HISS gives tetragonal RhPt$_{4}$Al$_{5}$ (#83) a theoretical band gap of 0.0 eV.
Measurements on YZnAsO (P4/nmm) find a band gap of 1.9 eV (optical). HISS gives rhombohedral YZnAsO (#166) a theoretical band gap of 1.7 eV.
HISS+SOC gives Bi3GaO6 (P21/c) a theoretical band gap of 3.1 eV.
HISS predicts that the (001) surface of MgZnS2 (Pnma) (6.9 Å film) has a theoretical band gap of 4.4 eV.